First-principles data

PET-OMAD-S (machine-learned potential) gives GaAlPSb in P3m1 a bulk modulus K of 63 GPa.

PET-OMAD-S (machine-learned potential) gives Cu3AgI4 in P-43m a bulk modulus K of 44 GPa.

PET-OMAD-S (machine-learned potential) gives ruthenium (at 6 GPa) a bulk modulus K of 350 GPa. Experimentally, Ru (P63/mmc) at ambient pressure has a bulk modulus of 320.8 GPa (298 K, isothermal).

PET-MAD-S 1.6+D3(BJ) (machine-learned potential) gives zinc germanium nitride in R-3m a bulk modulus K of 225 GPa.

PET-OMat-S (machine-learned potential) gives NaZnGe in P4/nmm a bulk modulus K of 34 GPa.

PET-OMat-S (machine-learned potential) predicts that Ti3Ru2Al in P4/mmm has a bulk modulus K of 164 GPa.

PBEsol gives WTa2Pt in P4/mmm a bulk modulus K of 264 GPa.

rev-vdW-DF2 gives boron nitride in P-6m2 a bulk modulus K of 138 GPa. In the lab, BN (zinc blende, F-43m) shows a bulk modulus of 395 GPa (single crystal, 295 K, x-ray diffraction in diamond anvil cell).

PBEsol predicts that TaSiAs in P4/nmm has a bulk modulus K of 175 GPa.

SevenNet-0 (machine-learned potential) predicts that LaNbSe4 in C2/c has a bulk modulus K of 47 GPa.

LDA predicts that alpha-cesium chloride has a bulk modulus K of 25 GPa. Experimentally, CsCl (Pm-3m) has a bulk modulus of 18.2 GPa (CsCl type, 300 K, adiabatic).

PBEsol predicts that InAlN2 in P3m1 (-3.6% biaxial strain in the (10-10) plane) has a bulk modulus K of 193 GPa.

r2SCAN predicts that LaSi2Ge2 in P-3m1 has a bulk modulus K of 72 GPa.

PBEsol predicts that YAlN2 in P3m1 (+3% biaxial strain in the (0001) plane) has a bulk modulus K of 126 GPa.

PET-OMAD-S (machine-learned potential) predicts that Sc2BiSb in P4/mmm has a bulk modulus K of 68 GPa.

PBEsol gives rock-salt strontium selenide (+0.75% uniaxial strain along [001]) a bulk modulus K of 44 GPa. Measurements on unstrained SrSe (Fm-3m) find a bulk modulus of 45.2 GPa (powder).